Calculated properties

1. GaBAsSb in R3m, at 7.5 GPa: PET-OMAD-S (machine-learned potential) average volume per atom 17.8 A^3/atom
2. Pb2YTaF12 in C222: PBEsol average volume per atom 14.4 A^3/atom
3. Sc2YLuO6 in P3m1: SevenNet-l3i5 (machine-learned potential) average volume per atom 12.3 A^3/atom
4. rutile-type RuO2, at 3 GPa: GFN1-xTB (tight binding) average volume per atom 10.4 A^3/atom [measured: RuO2 (P42/mnm) at ambient pressure: volume 10.46 Å³/atom (diffraction)]
5. NaLaZr2O6 in I-42m: PBE average volume per atom 13.8 A^3/atom
6. Cu6FeGeS8 in F-43m, at 20 GPa: PBEsol average volume per atom 14.8 A^3/atom
7. MnCoSn2O6 in R3, -2.4% biaxial strain in the (0001) plane: rigid-ion Morse (force field) average volume per atom 11.3 A^3/atom
8. SnSi3C2Ge2 in Amm2: PBEsol average volume per atom 16.4 A^3/atom
9. B5Al3N8 in P3m1: MACE-MPA-0 (machine-learned potential) average volume per atom 7.7 A^3/atom
10. Sr2MgReO6 in Fm-3m, at 5 GPa: PBE average volume per atom 12.2 A^3/atom [measured: Sr2MgReO6 (I4/mmm) at ambient pressure: volume 12.30 Å³/atom (diffraction)]
11. GaInO3 in C2/m, at 8 GPa: PET-OMAD-S (machine-learned potential) average volume per atom 11.0 A^3/atom [measured: GaInO3 (P63/mmc) at ambient pressure: volume 11.42 Å³/atom (diffraction)]
12. NaScHf2O6 in I-42m: PBE average volume per atom 12.5 A^3/atom